1. HgCs2F4 [I4/mmm], at a pressure of 2 GPa: DFT (LDA) calculated E_g (direct) 3.642 eV
2. Se [P2_1/c]: PBE0@PBE calculated E_g (direct) 2.663 eV [experiment: band gap 1.74 eV (β)]
3. zinc-blende AlAs [F-43m]: LDA (VWN) calculated E_g (direct) 1.759 eV [experiment: smallest direct gap 3.02 eV]
4. diamond (C): DFT-PBEsol calculated E_g (direct) 5.584 eV [experiment: smallest direct gap 7.3 eV (diamond, 298 K)]
5. ordered SnS0.5Se0.5 [Pmm2], -0.5% [010] uniaxial strain: LDA+SOC (remark: doubtful: the gap is so narrow that the bands may be crossed or inverted) calculated E_g (direct) 0.050 eV
6. GaInAl2O6 [P-6m2]: DFT-HSE06 calculated E_g (direct) 3.432 eV
7. In2GaAl2P5 [Cm]: HSE06@PBE calculated E_g (direct) 2.214 eV
8. elpasolite LaNaCs2Cl6 [Fm-3m]: DFT-PBE calculated E_g (direct) 4.719 eV
9. ZrNBr, atomically thin sheet: HSE06@PBE calculated E_g (direct) 3.142 eV
10. ordered Mg0.75Zn0.25O [Pm-3m], +0.75% shear deformation between [001] and [110]: DFT-PBEsol calculated E_g (direct) 3.328 eV
11. SnZrBa2O6 [P4/mmm]: WC calculated E_g (direct) 2.922 eV [experiment: BaZr0.5Sn0.5O3 (alloy, Pm-3m): band gap 4.2 eV (UV-vis diffuse reflectance at room temperature)]
12. wurtzite MgTe [P63mc], +2.4% biaxial strain in the (0001) plane: PBE0@PBE calculated E_g (direct) 3.661 eV [experiment: unstrained MgTe (β, wurtzite, P63mc): band gap 3.49 eV (direct)]
13. Pb2TeSeO6 [Pm], -3% axial strain along [010] at fixed cross-section: PBE0@PBE calculated E_g (direct) 4.391 eV
14. ZnSiN2 [R3m], -1% equibiaxial strain in (0001): GLLB-SC calculated E_g (direct) 1.788 eV
15. LaKC2O6 [Cm], +3% equibiaxial strain in (001): HSE06@PBE (remark: doubtful) calculated E_g (direct) 7.927 eV
16. TlScS2 [P63/mmc], +1% biaxial strain in the (0001) plane: DFT-HSE06 calculated E_g (direct) 2.479 eV
17. ordered AlSe0.75S0.25 [P3m1]: HSE06@PBE calculated E_g (direct) 3.061 eV
18. SnSe2 [Ibam]: GW (G₀W₀@PBEsol) calculated E_g (direct) 2.523 eV [experiment: SnSe2 (CdI2 type, P-3m1): smallest direct gap 1.62 eV (single crystal, 300 K, forbidden direct transitions, optical absorption edge)]
19. YGe2SbTe5 [P3m1], +0.75% equibiaxial strain in (0001): rev-vdW-DF2 calculated E_g (direct) 0.540 eV
20. Al2LuScO6 [I-42m]: DFT-PBE calculated E_g (direct) 3.063 eV
21. GeSe, atomically thin sheet: DFT (LDA) calculated E_g (direct) 0.870 eV
22. Ta2O5 [Pbam], +2.4% equibiaxial strain in (010), other strain components zero: DFT (LDA) calculated E_g (direct) 2.832 eV [experiment: unstrained Ta2O5 (Amm2): band gap 4.0 eV (powder, diffuse reflectance)]
23. SiGeP2O [P2_1]: HSE06@PBE calculated E_g (direct) 2.204 eV
24. ScInSi2O7 [C2], +2% biaxial strain in the (001) plane: DFT (LDA) calculated E_g (direct) 3.315 eV